Computed values

Compound	Symmetry	System	Theory	κC/(κP + κC) at 300 K (phonon BTE, ML potential) [%]	MLIP-BTE ratio of four-phonon to total scattering for heat-conducting modes at T = 300 K [%]	Thermal-conductivity-weighted median phonon mean free path at 300 K from the BTE with a machine-learning interatomic potential [nm]	κ_lat (a axis, 300 K, MLIP-BTE) [W/m-K]	Lattice thermal conductivity κb at 300 K from BTE calculations with an ML potential [W/m-K]	Lattice thermal conductivity along [001] at 300 K obtained by solving the BTE with MLIP force constants [W/m-K]	measured
PbBiTeI3	P2_1/m	temperature: 300	Boltzmann equation in PET-MAD, on a structure that the potential relaxed and DFT didn't	9.00	13.0	17.6	0.72	1.41	0.19	-
BaSnO3	Pm-3m	temperature: 300	Boltzmann equation in PET-MAD, on a structure that the potential relaxed and DFT didn't	3.19	10.1	12.7	8.98	8.98	8.98	thermal conductivity 9.7 W/(m K) (polycrystal, 95% dense, 295 K, from thermal diffusivity and heat capacity), thermal conductivity 9.7 W/(m K) (cubic, ceramic, 298 K, about 95% dense, laser flash)
KYTe2	R3m	temperature: 300	Boltzmann equation in PET-MAD, on a structure that the potential relaxed and DFT didn't	2.13	9.7	17.8	3.45	3.45	1.59	-
CdIn2GeP4	I-42m	temperature: 300	Boltzmann equation in PET-MAD, on a structure that the potential relaxed and DFT didn't	0.29	15.1	390.0	19.96	19.96	18.16	-
AgCu2Pt4B3S10	P222_1	temperature: 300	Boltzmann equation in PET-MAD, on a structure that the potential relaxed and DFT didn't	3.74	8.4	102.0	10.32	4.26	10.85	-
Tl2Pb4Mg3Ge4S16	I-42d	temperature: 300	Boltzmann equation in PET-MAD, on a structure that the potential relaxed and DFT didn't	58.68	14.7	26.3	0.38	0.38	0.41	-
NaCu3Sn2O6 (sodium copper tin oxide)	C2/m	temperature: 300	Boltzmann equation in PET-MAD, on a structure that the potential relaxed and DFT didn't	1.64	15.2	100.0	9.35	6.97	20.65	-
CuAl2Si2As5	C2	temperature: 300	Boltzmann equation in PET-MAD, on a structure that the potential relaxed and DFT didn't	0.51	9.9	287.2	21.58	20.06	22.00	-
calcium metagermanate	Pnma	temperature: 300, grain: 20	Boltzmann equation in PET-MAD, on a structure that the potential relaxed and DFT didn't	10.08	6.5	23.9	7.99	8.69	9.37	-
SmBiAl2O6 (samarium bismuth aluminum oxide)	Pmn2_1	temperature: 300	Boltzmann equation in PET-OMat, on a structure that the potential relaxed and DFT didn't	27.87	11.5	3.9	3.51	2.47	3.14	-
potassium chloride	P6_3/mmc	temperature: 300	Boltzmann equation in PET-MAD, on a structure that the potential relaxed and DFT didn't	6.66	23.9	7.8	2.38	2.38	3.20	KCl (Fm-3m): thermal conductivity 6.7 W/(m K) (295 K, experimental value quoted from Sirdeshmukh's Alkali Halides handbook), thermal conductivity 6.53 W/(m K) (315 K)
Ag2Ni2TeO6	C2/m	temperature: 300	Boltzmann equation in PET-OMat, on a structure that the potential relaxed and DFT didn't	1.39	10.0	61.6	11.38	13.24	14.48	-
Ru4Ga4Ge4Si	Cmce	temperature: 300	Boltzmann equation in PET-MAD, on a structure that the potential relaxed and DFT didn't	11.21	4.8	28.4	3.59	4.34	4.01	-
FeOs2GaAlSi3	P-1	temperature: 300	Boltzmann equation in PET-MAD, on a structure that the potential relaxed and DFT didn't	7.45	2.6	64.2	5.30	5.19	5.75	-
Ca2TeO5	Pna2_1	temperature: 300	Boltzmann equation in PET-MAD, on a structure that the potential relaxed and DFT didn't	61.46	10.4	1.7	1.15	0.94	1.12	-
HfO2	I41/amd	temperature: 300, grain: 20	Boltzmann equation in PET-MAD, on a structure that the potential relaxed and DFT didn't	2.41	10.7	27.6	15.83	15.83	7.62	HfO2 (monoclinic, P21/c): thermal conductivity 1.14 W/(m K); HfO2 (phase not stated): thermal conductivity 1.14 W/(m K) (298 to 698 K)